First-principles data

CdBeSe2 (Pna2_1, #33) was studied in r2SCAN+rVV10, where its volume per atom equals 22.0 Å3/atom.

Within r2SCAN, the (101) surface of Ba2CuGaS4 (I-4) (remark: perhaps lowered by a distortion) is found to have a surface energy per unit area of 0.44 J m-2.

LiMg4InO6 (P4/nmm, #129) was studied in r2SCAN+rVV10, where its bulk elastic modulus equals 157 GPa.

LaPdPt2 (R-3m, #166) was studied in PBEsol, where its volume per atom equals 18.8 Å3/atom.

Within r2SCAN, the (110) surface of antiperovskite Mn3NiN (Pm-3m) is found to have a work function φ of 3.61 eV.

Within r2SCAN+rVV10, CuHgTeI (Pna2_1, #33) is found to have a magnetization M of 0.00 μB/atom.

Within HSE06, TlZnB5O10 (Ibam, #72) is found to have a theoretical E_gap of 3.89 eV.

Tl2Sc6Sb3Te6 (P-31m, #162) was studied in r2SCAN, where its bulk elastic modulus equals 36 GPa.

Within r2SCAN+rVV10, CsIr2As2(001) (I4/mmm, #139) is found to have a surface energy per unit area of 0.48 J m-2.

Experiment gives CuCrO2 (R-3m) a volume of 10.91 Å³/atom (diffraction). CuCrO2 (R-3m) was studied in r2SCAN+U, where its volume per atom equals 10.9 Å3/atom.

GdBi23TeSe29S6 (Cm, #8) was studied in r2SCAN+rVV10, where its ΔEf equals -0.42 eV atom⁻¹.

Ta (Cmmm) was studied in r2SCAN, where its ΔEf equals 0.02 eV atom⁻¹.

Within r2SCAN, Nb3V8S21 (P-3) is found to have a volume per atom of 19.1 Å3/atom.

The (110) surface of BeTe (F-43m) was studied in r2SCAN, where its E_vac − E_VBM equals 5.49 eV.

KY2AgO4 (P-3m1) was studied in r2SCAN, where its ρ equals 4.97 g cm⁻³, its decomposition energy (negative if stable) equals 4 meV atom⁻¹ and its cohesive energy equals 5.66 eV atom⁻¹.

Within PBEsol, La2Zr4Ti2N9 (C2/m, #12) is found to have a ρ of 6.45 g cm⁻³, a decomposition energy (negative if stable) of 101 meV atom⁻¹ and an electronic DOS g(EF) of 0.30 per eV per atom.

ZrTiGeO6 (P321, #150) was studied in PBEsol, with faces that a learned potential relaxed and DFT didn't, where its nanoparticle formation energy ΔEf at a size of 5 nm, using slab models relaxed only with a machine-learned interatomic potential equals -2.639 eV atom⁻¹.

NaAlCr4Te8 (F-43m, #216) was studied in r2SCAN, where its ρ equals 5.37 g cm⁻³, its decomposition energy (negative if stable) equals 47 meV atom⁻¹ and its cohesive energy equals 3.15 eV atom⁻¹.

Within r2SCAN+rVV10, Al7As5Se3(010) (Pmc2_1, #26) is found to have a surface energy per unit area of 0.71 J m-2.

Within PBEsol, Ti19Ge4N16 (R-3m) is found to have an elastic shear modulus of 143 GPa and a Young's modulus of 357 GPa.

Within r2SCAN, Ni12Zn4C3 (Im-3m, #229) is found to have a volume per atom of 10.5 Å3/atom.

Within r2SCAN, Ru4GaAl4Ge (Amm2, #38) is found to have a ΔEf of -0.63 eV atom⁻¹.

Within r2SCAN, La16RuBi11Te4(100) (I4/mmm, #139) (remark: on the La8RuBi7 side of (100), next to La and Ru) is found to have a kinetic barrier to dissociative adsorption of N2 gas with the r2SCAN meta-GGA of 0.17 eV, an activation barrier Ea for N2(ads) dissociation calculated with the r2SCAN functional of 0.55 eV, a transition-state energy ETS for dissociative adsorption of N2 (r²SCAN) of 0.17 eV and a r2SCAN dissociative adsorption energy of N2 (adjacent fragments) of -2.15 eV.

The (110) surface of TlGaTi4O10 (I4/m) was studied in r2SCAN (remark: may be polar), where its surface energy per unit area equals 0.90 J m-2.

YAl2BO6 (P2_1/c, #14) was studied in an estimate of Ce³⁺'s light (r2SCAN+U ΔSCF and a learned potential's force constants), where its estimated Stokes shift for trivalent cerium equals 0.91 eV and its estimated bandwidth of each component of the Ce³⁺ emission doublet at 300 K equals 376 meV.

Experimentally, Tl3V5O14 (P31m) has a volume of 15.29 Å³/atom (296 K, diffraction). Tl3V5O14 (P31m, #157) was studied in r2SCAN+U+rVV10, where its volume per atom equals 14.7 Å3/atom.

CaTa2O4(111) (Cmcm, #63) was studied in r2SCAN (remark: perhaps lowered by a distortion), where its surface energy per unit area equals 0.65 J m-2.

The (001) surface of Zn2PdO4 (P4122) was studied in r2SCAN (remark: may be polar), where its surface energy per unit area equals 1.60 J m-2.

Within r2SCAN, Sc3V6C8(2-1-16) (R-3, #148) is found to have a work function φ of 3.80 eV.

In14CrGe6S28 (P-1, #2) was studied in r2SCANh (remark: the magnetic order is undecided), where its maximum magnetic moment on an individual atom equals 3.51 Bohr magnetons and its magnetization equals 0.04 T.

Within r2SCAN, ZnWN2 (R3m) is found to have an elastic shear modulus of 121 GPa and a Young's modulus of 316 GPa.

The (120) surface of Co2GeSe (Pmn21) was studied in r2SCAN+rVV10, where its work function φ equals 4.80 eV.